1. scrutinyite (lead dioxide), nickel interstitial (Ni$_\text{i}$): r²SCAN binding energy of one added Ni atom 2.31 eV, volume that one added Ni atom takes up 22.2 Å³, change of the cell's net moment with one Ni atom added 1.99 μB
2. AgLaSb$_{2}$ in P4/nmm: r²SCAN density 7.57 g/cm³, energy above competing phases -60 meV/atom, cohesive energy 3.82 eV/atom, states at Fermi level 0.17 per eV per atom
3. Mo3Ir in Pm-3n, (211) surface: PBEsol work function 4.6 eV
4. Cd$_{2}$Mg$_{2}$SeTe$_{3}$ in C2: r²SCAN+rVV10 density 4.75 g/cm³, energy above competing phases 42 meV/atom, cohesive energy 2.91 eV/atom
5. Bi$_{4}$CaNb$_{4}$O$_{18}$Pb in Cm: HSE06 magnetic moment 0.0 μB/atom
6. Na$_{2}$NbO$_{12}$P$_{3}$Zn in Cc, gap: HSE06, wavelength: 589, thickness: 500: r²SCAN with independent particles and HSE06's gap, at 589 nm refractive index at 589 nm, if that lies below the direct gap 1.76, birefringence at 589 nm, if that lies below the direct gap 0.016
7. Ti5VC6 in C2/m: r²SCAN calculated band gap 0.0 eV
8. O$_{16}$PdZn$_{7}$ in R-3: r²SCAN volume 10 Å³/atom
9. Mn5Si3-type Zr5Si3 in P63/mcm: r²SCAN+rVV10 formation energy -0.9 eV/atom [measured: formation enthalpy -613 kJ/mol]
10. BaMg$_{7}$O$_{64}$Zn$_{56}$ in Cm: r²SCAN magnetic moment 0.0 μB/atom
11. IrS$_{32}$Ti$_{15}$ in R3m: r²SCAN density 3.44 g/cm³, energy above competing phases 32 meV/atom, cohesive energy 4.99 eV/atom, states at Fermi level 0.19 per eV per atom
12. In$_{11}$O$_{24}$Sb$_{3}$ in P1, neutral missing oxygen atom (v$_\text{O}$), oxygen chemical potential at its upper limit: r²SCAN formation energy 2.7 eV
13. CrTe$_{4}$Zr in P2/m: r²SCAN+rVV10 (remark: the magnetic order is undecided) largest atomic moment 3.03 μB, magnetisation 0.18 T, size of the spin polarisation at Fermi level 39 %, lead of parallel spins over the best other order 3 meV per magnetic atom
14. ZnTiN2 in R-3m: r²SCAN magnetic moment 0.0 μB/atom
15. terbium phosphide in Fm-3m: r²SCAN volume 23 Å³/atom [measured: volume 23.00 Å³/atom (diffraction)]
16. CsScO2 in Fd-3m: r²SCAN magnetic moment 0.0 μB/atom
17. Ag$_{4}$Al$_{4}$Sc$_{3}$ in Immm, neutral missing aluminum atom (v$_\text{Al}$): r²SCAN change of the net moment by a vacancy 0.00 μB
18. Ruddlesden-Popper strontium orthotitanate in I4/mmm, titanium-site manganese (Mn$_\text{Ti}$): the study of a defect (r²SCAN, against HSE06's band edges) defect's formation energy in mid-gap, under the growth that favours it -0.26 eV, defect's formation energy in mid-gap on its cheapest site, under the growth that favours it -0.26 eV
19. Ni2Te4I in R-3m: r²SCAN+rVV10 volume 24 Å³/atom
20. Bi$_{2}$MgO$_{5}$ in Pbca: r²SCAN+rVV10 density 8.00 g/cm³, energy above competing phases 44 meV/atom, cohesive energy 4.24 eV/atom
21. As$_{6}$Mg$_{4}$Rh$_{7}$(2 1 1) surface in Im-3m: r²SCAN work function 4.2 eV
22. CuDySn in P6$_{3}$mc: r²SCAN volume 21 Å³/atom
23. AgAsS in Pnma: r²SCAN shear modulus 13 GPa, Young's modulus 36 GPa
24. CuIn$_{3}$P$_{2}$S$_{2}$ in P-4m2: r²SCAN bulk modulus 70 GPa
25. AlCu$_{2}$InTe$_{4}$ in I-4: r²SCAN density 5.61 g/cm³, energy above competing phases 3 meV/atom, cohesive energy 3.25 eV/atom
26. HfNbC2 in R-3m, (10-14) surface: RPBE (remark: on (10−14), N next to Hf, H to C) energy of NH3's fragments side by side in RPBE 0.01 eV
27. Lu$_{2}$Mo$_{4}$O$_{15}$ in P2$_{1}$/c, bromine interstitial (Br$_\text{i}$): the study of a defect (r²SCAN, against HSE06's band edges) defect's formation energy in mid-gap, under the growth that favours it 2.74 eV, interstitial's formation energy in mid-gap, from its element 1.66 eV
28. AlSiTe$_{3}$ in P-31m: HSE06 calculated least direct gap 1.86 eV, calculated band gap with spin-orbit coupling 1.46 eV
29. As$_{2}$Ge$_{2}$Se$_{5}$(0001) surface in P-3m1: band alignment in G0W0 (on r²SCAN's bands) ionisation energy by G0W0 5.46 eV, electron affinity by G0W0 at the most stable face 4.78 eV
30. Ba4In6O13 in Iba2: r²SCAN formation energy -2.2 eV/atom
31. calcium magnesium oxide in R-3m: HSE06 calculated least direct gap 6.12 eV
32. θ-CuGa$_{2}$: r²SCAN volume 15 Å³/atom [measured: volume 15.59 Å³/atom (diffraction)]